Computed values

Q: What does DFT-PBEsol give for orthorhombic In2Al2PSb3 [Pmm2] (remark: without LO-TO splitting)?
A: The highest optical phonon frequency at Γ is 342 1/cm.

Task: estimate the DFT-HSE06 result for SiGe [P3m1] (at 1.5 GPa) (remark: without LO-TO splitting).
Answer: highest optical phonon frequency at Γ 429 1/cm
In experiments on Si0.5Ge0.5 (diamond-type random alloy, Fd-3m), the highest zone-centre phonon is 490 cm⁻¹ (film, 300 K, Raman scattering).

Q: What does DFT-HSE06 give for MgZn3S2Te2 [C2] (+1.6% uniaxial strain along [100], other dimensions held) (remark: without LO-TO splitting)?
A: The highest optical phonon frequency at Γ is 337 1/cm.

Task: estimate the DFT-PBEsol result for tetragonal W3Ge4 [I4/mmm] (remark: without LO-TO splitting).
Answer: highest optical phonon frequency at Γ 265 1/cm

Q: What does PET-MAD-S 1.6 (machine-learned potential) give for MgHg2Zn3S6 [P3m1] (at 1.5 GPa) (remark: without LO-TO splitting)?
A: The highest optical phonon frequency at Γ is 399 1/cm.

Q: What does DFT-PBEsol give for AgCu2AsS4 [Pmn21] (remark: without LO-TO splitting)?
A: The highest optical phonon frequency at Γ is 357 1/cm.

Q: What does DFT-r2SCAN give for monoclinic YInGe2O7 [C2] ((001) in-plane biaxial strain of -1%) (remark: without LO-TO splitting)?
A: The highest optical phonon frequency at Γ is 930 1/cm.

Task: estimate the PET-OMAD-S+D3(BJ) (machine-learned potential) result for Na2BaSiS4 [I-42m] (remark: without LO-TO splitting).
Answer: highest optical phonon frequency at Γ 505 1/cm

Task: estimate the DFT-r2SCAN result for Li3NbO4 [I4/mmm] (-0.75% biaxial strain in the (110) plane) (remark: without LO-TO splitting).
Answer: highest optical phonon frequency at Γ 700 1/cm

Q: What does DFT-r2SCAN give for rhombohedral Zr2BiSb [R3m] (-2.25% axial strain in the [0001] direction) (remark: without LO-TO splitting)?
A: The highest optical phonon frequency at Γ is 216 1/cm.

Task: estimate the Hartree-Fock result for hexagonal NaCaLuH6 [P-6] (remark: without LO-TO splitting).
Answer: highest optical phonon frequency at Γ 1292 1/cm

Task: estimate the AM05 result for orthorhombic germanium oxide [Pna21] (remark: without LO-TO splitting).
Answer: highest optical phonon frequency at Γ 862 1/cm
As measured, GeO2 (rutile, P42/mnm) has a highest zone-centre phonon of 870 cm⁻¹ (B2g Raman).

Q: What does DFT-PBEsol give for BeZnSe2 [I-42d] (remark: without LO-TO splitting)?
A: The highest optical phonon frequency at Γ is 524 1/cm.

Q: What does DFT-PBEsol give for L12 VPt3 (remark: without LO-TO splitting)?
A: The highest optical phonon frequency at Γ is 186 1/cm.

Q: What does WC give for rhombohedral copper trifluoride [R-3c] (remark: without LO-TO splitting)?
A: The highest optical phonon frequency at Γ is 534 1/cm.

Q: What does rVV10 give for Mo3S4SeTe [Cm] (at 4 GPa) (remark: without LO-TO splitting)?
A: The highest optical phonon frequency at Γ is 423 1/cm.

Q: What does HSE06+D3(BJ) give for TaS2 [R-3m] (+2.25% shear strain between [11-20] and [1-100]) (remark: without LO-TO splitting)?
A: The highest optical phonon frequency at Γ is 404 1/cm.
In the lab, unstrained TaS2 (2H, P63/mmc) shows a highest zone-centre phonon of 400 cm⁻¹ (Raman spectroscopy).

Q: What does DFT-HSE06 give for trigonal BaSi2 [P-3m1] (remark: without LO-TO splitting)?
A: The highest optical phonon frequency at Γ is 411 1/cm.
Measurements on BaSi2 (orthorhombic, Pnma) find a highest zone-centre phonon of 486 cm⁻¹ (film, Raman microscopy).

Q: What does DFT-PBEsol give for tetragonal NbIr [P4/mmm] ((110) in-plane biaxial strain of +1.6%, no out-of-plane cell relaxation) (remark: without LO-TO splitting)?
A: The highest optical phonon frequency at Γ is 189 1/cm.

Task: estimate the rVV10 result for GeSn2S5Se [P3m1] (remark: without LO-TO splitting).
Answer: highest optical phonon frequency at Γ 337 1/cm

Task: estimate the PET-MAD-S 1.6 (machine-learned potential) result for orthorhombic Ga3SbN2 [Cmc21] (remark: without LO-TO splitting).
Answer: highest optical phonon frequency at Γ 584 1/cm

Q: What does DFT-PBEsol give for trigonal NiCu2 [P-3m1] (+2.25% axial strain in the [11-20] direction) (remark: without LO-TO splitting)?
A: The highest optical phonon frequency at Γ is 266 1/cm.

Q: What does PET-OMat-S (machine-learned potential) give for LaYPtPd [F-43m] (remark: without LO-TO splitting)?
A: The highest optical phonon frequency at Γ is 136 1/cm.

Task: estimate the DFT-PBEsol result for RuRh2Pt [I-4m2] (+0.5% uniaxial strain along [001]) (remark: without LO-TO splitting).
Answer: highest optical phonon frequency at Γ 220 1/cm

Task: estimate the PET-OMat-S (machine-learned potential) result for tetragonal TaRu4Al3 [P4/mmm] (remark: without LO-TO splitting).
Answer: highest optical phonon frequency at Γ 339 1/cm

Q: What does DFT (LDA) give for Ga3AlAsSb2P [Pm] (remark: without LO-TO splitting)?
A: The highest optical phonon frequency at Γ is 412 1/cm.

Q: What does DFT-HSE06 give for tetragonal V2Sn [I4/mmm] ((100) in-plane biaxial strain of +1%) (remark: without LO-TO splitting)?
A: The highest optical phonon frequency at Γ is 294 1/cm.

Q: What does r²SCAN+D3(BJ)-ATM give for monoclinic KCdClBr2 [P21/m] (remark: without LO-TO splitting)?
A: The highest optical phonon frequency at Γ is 259 1/cm.

Task: estimate the r²SCAN+D3(BJ)-ATM result for tetragonal Cs5CuO2Te [P4/mmm] (remark: without LO-TO splitting).
Answer: highest optical phonon frequency at Γ 616 1/cm

Q: What does DFT-PBEsol give for InGa4As2Sb3 [R3m] (remark: without LO-TO splitting)?
A: The highest optical phonon frequency at Γ is 250 1/cm.

Q: What does DFT-HSE06 give for tetragonal LuMgNO [P4/mmm] (remark: without LO-TO splitting)?
A: The highest optical phonon frequency at Γ is 540 1/cm.

Task: estimate the DFT-r2SCAN result for K2NaIrH6 [Fm-3m] (+1.6% biaxial strain in the (110) plane) (remark: without LO-TO splitting).
Answer: highest optical phonon frequency at Γ 2022 1/cm